Calculated properties

Crystal & Symmetry & System & Functional & Largest spin moment on one atom [μB] & experimental value \\
\hline
GaFeZn₄O₇ & P6₃/mmc & - & PBE+U & 4.320 & - \\
CrScO₃ & P4mm & external pressure of 3 GPa & GGA-PBE & 2.856 & CrScO3 (Pnma): ordered moment = 2.7 μB (for Cr, at 1.5 K, by neutron diffraction, on a powder) \\
Mn4TiVO8 & P1 & - & r²SCAN & 4.500 & - \\
TaCrO₄ & Cmmm & biaxially strained by -2% in the (001) plane & r²SCAN & 2.854 & - \\
Ni₃Ti₂C₄ & P6₃/mmc & - & GGA-PBE & 0.000 & - \\
NbHf₂FeO₈ & Cmm2 & - & LDA & 3.905 & - \\
V₂NbHfO₈ & C2/m & biaxially strained by +1.2% in the (100) plane & RPBE & 1.466 & - \\
Mg3Ni2Ga & Fd-3m & - & GGA-PBE & 0.000 & - \\